Crystal, Symmetry, Functional, Result, experiment
Hg3Tl2S4, No. 15, GGA-PBEsol, lattice constant a 11.514 Å; lattice constant b 6.683 Å; lattice constant c 12.973 Å; cell angle β 114.88 degrees, -
niobium, -, revTPSS, lattice constant a 3.285 Å, "a = 3.301 Å (bcc, 298 K)"
potassium peroxide, No. 64, vdW-DF3-opt2, lattice constant a 6.701 Å; lattice constant b 6.932 Å; lattice constant c 6.411 Å, "a = 6.736, b = 7.001, c = 6.479 Å (diffraction, on the paper's own axes)"
alpha-diniobium carbide, No. 62, GGA-PBEsol, lattice constant a 10.866 Å; lattice constant b 3.074 Å; lattice constant c 4.948 Å, -
H-phase Ti2CS, -, LAK, lattice constant a 3.230 Å; lattice constant c 11.289 Å, "a = 3.208, c = 11.21 Å (powder, 298 K, synchrotron X-ray diffraction)"
AlNaGe, No. 129, RPBE, lattice constant a 4.227 Å; lattice constant c 7.548 Å, "a = 4.163, c = 7.415 Å (anti-PbFCl type, tetragonal, XRD)"
barium orthovanadate, No. 166, BEEF-vdW, lattice constant a 5.890 Å; lattice constant c 21.535 Å, "a = 5.762, c = 21.29 Å (Sr3(PO4)2 type, single crystal, X-ray diffraction)"
calcite-type cadmium carbonate, -, AM05, lattice constant a 4.948 Å; lattice constant c 16.358 Å, "a = 4.96, c = 16.33 Å (G0_1 type)"
ytterbium(II) chloride, No. 61, BEEF-vdW, lattice constant a 6.840 Å; lattice constant b 13.432 Å; lattice constant c 7.054 Å, "a = 6.7, b = 13.18, c = 6.96 Å (diffraction, on the paper's own axes)"
orthorhombic osmium diboride, -, LDA, lattice constant a 2.845 Å; lattice constant b 4.641 Å; lattice constant c 4.042 Å, "a = 2.872, b = 4.684, c = 4.096 Å (diffraction, on the paper's own axes)"
alpha-titanium, No. 194, r²SCAN+rVV10, lattice constant a 2.928 Å; lattice constant c 4.625 Å, "a = 2.95 Å (α, hexagonal)"
Cu2Sc, No. 139, revPBE, lattice constant a 3.337 Å; lattice constant c 8.443 Å, -
ZrPt, Cmcm, r²SCAN+D3, lattice constant a 3.416 Å; lattice constant b 10.350 Å; lattice constant c 4.270 Å, -
Nb2Rb3AsSe11, No. 9, r²SCAN, lattice constant a 15.263 Å; lattice constant b 13.598 Å; lattice constant c 10.155 Å; cell angle β 99.14 degrees, -
cassiterite (tin dioxide), -, vdW-DF3-opt2, lattice constant a 4.783 Å; lattice constant c 3.229 Å, "a = 4.72, c = 3.16 Å (rutile type)"
antiperovskite Ni3MgC, -, optB86b-vdW, lattice constant a 3.798 Å, a = 3.812 Å (powder)